First-principles data

| compound | symmetry | case | measured | method | remark | result |
|---|---|---|---|---|---|---|
| Ca₂PbSnF₈ | No. 99 | - | - | PET-MAD-S 1.6+D3(BJ) (machine-learned potential) | - | lowest ω_opt(Γ) (< 0 if imaginary) -82.31 cm^-1 |
| h-MgO | P63/mmc | started as wurtzite | MgO (rocksalt, Fm-3m): highest zone-centre phonon 396 cm⁻¹ (single crystal, 300 K, infrared spectroscopic ellipsometry) | DFT-LDA | without LO-TO splitting | highest-frequency Γ mode without LO–TO splitting 558 cm^-1 |
| NaPF₄ | No. 166 | - | - | r2SCAN meta-GGA | - | volumetric mass density 3.044 g/cm3; average nearest-neighbor distance ⟨dNN⟩ 2.067 Å; length of lattice vector a 3.837 Å; mean bond length between the P site and its 8 nearest neighbours 2.154 Å |
| CsCu3S2 | P-3m1 | - | - | GGA-PBE | - | volume 29 A^3/atom |